Simulation summary

Crystal & Symmetry & Case & expt. & Functional & Remark & Result \\
\hline
orthorhombic Zr$_{6}$FeZn$_{5}$ & Immm & - & - & DFT-PBEsol & without LO-TO splitting & maximum zone-center phonon frequency (no LO-TO splitting) 245 cm-1 \\
orthorhombic TiNb$_{3}$C$_{4}$ & Pmm2 & - & - & DFT-HSE06 & - & formation energy per atom -0.4 eV/atom \\
tetragonal Zr$_{4}$MoN$_{4}$ & I4/m & - & - & PET-OMAD-S (machine-learned potential) & - & formation energy per atom -1.6 eV/atom \\
In3As2Sb & Immm & +1% biaxial strain in the (001) plane & - & DFT-HSE06 & - & cell volume per atom 25 A^3/atom \\
Sc3IrRhPb & I4/mmm & - & - & PET-MAD-S 1.6 (machine-learned potential) & - & lowest ω$_{opt}$(Γ) (< 0 if imaginary) 48.25 cm-1 \\
tetragonal Ti$_{2}$TaNb$_{5}$ & P4$_{2}$/mmc & - & - & PET-MAD-S 1.6 (machine-learned potential) & - & isotropic shear modulus μ (Hill approximation) 15.36 GPa; VRH Young's modulus 44.19 GPa; C$_{11}$ 135.7 GPa; C$_{12}$ 109.5 GPa; C$_{13}$ 110.5 GPa; C$_{33}$ 139.5 GPa \\
monoclinic Ag$_{2}$AlInO$_{4}$ & P2/m & - & - & SevenNet-0 (machine-learned potential) & - & formation energy per atom -1.5 eV/atom \\
hexagonal PdS & P6$_{3}$/mmc & - & - & SCAN & - & N(E) within ~0.2 eV of E$_{F}$ 0.496 states/eV per atom \\
triclinic Ta$_{3}$NbO$_{10}$ & P1 & -1.5% uniaxial strain along [100] & - & DFT-PBEsol & - & calculated E$_{g}$ (direct) 3.080 eV \\
CdI2-type SiS2 & P-3m1 & - & - & PBEsol+D3(BJ) & - & C$_{33}$ 54.38 GPa; C$_{44}$ 19.09 GPa; ν$_{VRH}$ 0.203 \\
InGa2B2Bi5 & R3m & - & - & SCAN+rVV10 & - & N(E) within ~0.2 eV of E$_{F}$ 0.181 states/eV per atom \\
CuCrO2 & P63/mmc & +0.75% biaxial strain in the (0001) plane & unstrained CuCrO2 (R-3m): ordered moment 2.8 μB (single crystal, for Cr, 5 K, neutron diffraction) & DFT-HSE06 & - & highest spin magnetic moment among all atomic sites 2.898 μ_B \\